First-principles data

At the rev-vdW-DF2 level, cubic Laves phase LuAl2 (Fd-3m) shows a V/N of 19.0 Å³ per atom.
According to DFT (PBEsol), tetragonal Pb₄C₃Ge (P-4m2, #115) (+2% (001) biaxial strain) has a V/N of 21.8 Å³ per atom.
At the Stillinger-Weber (force field) level, Hg2Zn3SeTe4 (Imm2) (+1.5% biaxial strain in the (001) plane) shows a V/N of 29.6 Å³ per atom.
At the GFN1-xTB (tight binding) level, α-Ga4GeO8 (C2/m) shows a V/N of 11.5 Å³ per atom. As measured, it has a volume of 10.84 Å³/atom (diffraction).
At the PET-OMat-S (machine-learned potential) level, MgCo2Sn2S2 (C2/m) (-4.5% biaxial strain in the (001) plane) shows a V/N of 16.9 Å³ per atom.
At the LAK level, hexagonal ZnSe (P6₃/mmc, #194) shows a V/N of 19.8 Å³ per atom. In experiments on ZnSe (F-43m), the volume is 22.55 Å³/atom (diffraction).
According to r2SCAN meta-GGA, HfWTi2O8 (Pm) has a V/N of 11.2 Å³ per atom.
According to DFT (PBEsol), cubic Pb₂HfTaO₆ (Fm-3m, #225) has a V/N of 13.6 Å³ per atom.